formula, space group, case, experiment, functional, remark, result
Li2ZrF6, P-31m, "(10-10) surface, 12.9 Å film", -, PBEsol, -, calculated lowest direct bandgap 6.810 eV
α-PbO2-type SnO2 (110) surface, -, film 3.7 angstroms in thickness, -, HSE06, -, surface energy σ 1.2 J/m^2
hexagonal AlInCr4C2 (11-20) surface, P-6m2, film 7.2 angstroms in thickness, -, PBEsol, -, mean nearest-neighbour (NN) spacing 2.101 Å; film thickness (nucleus to nucleus) 6.350 Å; shortest interatomic contact 1.876 Å
Fe2Al3Si, Fd-3m, "Sb substituting for Fe, 1 in 8", -, PBEsol, -, substitution energy 4.0 eV
monoclinic Ga8Mg3Sr3, C2/m, -, -, MS-B86bl, -, "near-Fermi-level density of states (DOS, window half-width ≈ 0.4 eV) 0.312 states/eV per atom"
tetragonal Fe4ScSi2, P4_2/mnm, -, -, PBEsol, -, "near-Fermi-level density of states (DOS, window half-width ≈ 0.4 eV) 0.846 states/eV per atom; spin polarization near EF -3.51 %; maximum local spin moment 0.939 μB"
hexagonal Zr2N2Se (10-11) surface, P6_3/mmc, film 12.2 angstroms in thickness, -, PET-OMat-S (machine-learned potential), -, surface energy σ 1.6 J/m^2
Pt2NiIn4, R-3m, "(10-11) surface, 3.6 Å film", -, LDA, -, "near-Fermi-level density of states (DOS, window half-width ≈ 0.2 eV) 0.438 states/eV per atom"
orthorhombic perovskite HfSrO3, Pnma, -, "HfSrO3 (Pnma): band gap = 6.1 eV (film, spectroscopic ellipsometry)", HSE12, -, calculated widest band gap in the vicinity of the Fermi level 6.379 eV; calculated HOMO-LUMO energy gap ΔEHL 6.379 eV
monoclinic Zr8C4O3, C2/m, "neutral H at an interstitial site (H_{i}), supercell size: 30 atoms", -, r²SCAN, -, "near-Fermi-level density of states (DOS, window half-width ≈ 0.4 eV) 0.337 states/eV per atom"
Zr2TeSe, Amm2, -, -, PET-OMat-S (machine-learned potential), -, shear sound speed (polycrystalline) 2.804 km s⁻¹; Debye temperature from elastic constants 330.1 K
Al4PAs2Sb, I-42m, -, -, HSE06, -, calculated widest band gap in the vicinity of the Fermi level 1.822 eV; calculated HOMO-LUMO energy gap ΔEHL 1.822 eV
rhombohedral TlO3Cl (11-20) surface, R3m, film 6.0 angstroms in thickness, -, LDA, -, VBM depth below vacuum 6.9 eV
tetragonal In4Ir4Ba3, I-42m, "neutral antisite Ir on the In sublattice (Ir_{In}), supercell size: 33 atoms", -, MS0, -, "near-Fermi-level density of states (DOS, window half-width ≈ 0.4 eV) 0.656 states/eV per atom"
cubic ZnCdSc4O8, F-43m, "neutral O vacancy (V_{O}) (next to 1 Cd and 3 Sc), vs. pure elements, 28 atoms/cell", -, TM, doubtful: it includes the strain energy of another functional's geometry, formation enthalpy 4.8 eV
CaMg2AsSb, P3m1, "(11-20) surface, 13.5 Å film", -, r²SCAN, -, CBM depth below vacuum 2.9 eV
W2B, I4/mcm, "F substituting for B, 1 in 8", -, PBEsol, -, substitution energy 3.5 eV
monoclinic KAsS3, P2_1, "neutral antisite S on the As sublattice (S_{As}), vs. pure elements, 30 atoms/cell", -, PET-OMat-S (machine-learned potential), -, formation enthalpy 1.1 eV
trigonal Si5C3 (11-20) surface, P3m1, film 4.8 angstroms in thickness, -, r²SCAN, -, mean nearest-neighbour (NN) spacing 1.817 Å; film thickness (nucleus to nucleus) 4.014 Å; shortest interatomic contact 1.759 Å
Y2CoZn, P4/mmm, "(110) surface, 9.6 Å film", -, BLYP, -, "near-Fermi-level density of states (DOS, window half-width ≈ 0.2 eV) 0.830 states/eV per atom; maximum local spin moment 0.001 μB"
rhombohedral Sn2CuAu (11-20) surface, R-3, film 7.3 angstroms in thickness, -, r²SCAN, -, mean nearest-neighbour (NN) spacing 2.601 Å; film thickness (nucleus to nucleus) 5.836 Å; shortest interatomic contact 2.468 Å
monoclinic Zn4Cd2MgO7, Cm, "neutral O vacancy (V_{O}) (site 4 of 7), supercell size: 42 atoms", -, r²SCAN, -, average outward movement of the atoms coordinating the defect site -0.040 Å; maximum host-atom displacement 0.317 Å
rock-salt InP, Fm-3m, "W substituting for In, 12.5% W", -, r²SCAN, -, a 5.480 Å; average distance from the dopant site to its 6 nearest neighbors 2.527 Å; relative change in mean atomic volume -0.721 %
Cu2ZrS3, C2/m, "(001) surface, 12.8 Å film", -, r2SCAN+rVV10, -, VBM depth below vacuum 4.8 eV
Mo2Ru3Co3, P-6m2, "neutral Mo vacancy (site 1 of 2), 24-atom cell", -, PBEsol, -, "near-Fermi-level density of states (DOS, window half-width ≈ 0.4 eV) 1.222 states/eV per atom; spin polarization near EF -4.96 %; total spin magnetic moment of the cell 3.656 μB; maximum local spin moment 0.597 μB"
rhombohedral Al2InB2As5 (11-20) surface, R3m, film 3.8 angstroms in thickness, -, HSE06, -, VBM depth below vacuum 5.9 eV
hexagonal Pt3Co, P-6m2, "Mn at the Co position (Mn_{Co}), substitution level 1/9", -, HSE06, doubtful, total spin magnetic moment of the cell 28.45 μB
ZrCoSi, Pnma, "Ti substituting for Zr, 1 in 8", -, HSE12s, -, "near-Fermi-level density of states (DOS, window half-width ≈ 0.4 eV) 0.441 states/eV per atom"
monoclinic MnKF3, P2_1/m, -, "MnKF3 (Pnma): ordered moment = 4.8 μB (for Mn, 10 K, neutron powder diffraction)", LDA+U, not the ground state, maximum local spin moment 4.648 μB
trigonal In4NP3 (11-20) surface, P3m1, film 10.0 angstroms in thickness, -, HISS, -, calculated VBM–CBM gap 1.6 eV
tetragonal Mo4WNb3, P4/mmm, "Bi at the W position (Bi_{W}), substitution level 1/4", -, r²SCAN, -, substitution energy 3.0 eV
rhombohedral Sc4Si3GeO14, R-3m, -, -, r2SCAN0, -, lowest photon energy hν with α ≥ 10 μm⁻¹ 7.477 eV; spectral reflectance at 589 nm 9.436 %; refractive index at a wavelength of 589 nm 1.887; k at 589 nm 0.000; refractive index at a wavelength of 193 nm 2.195; k at 193 nm 0.000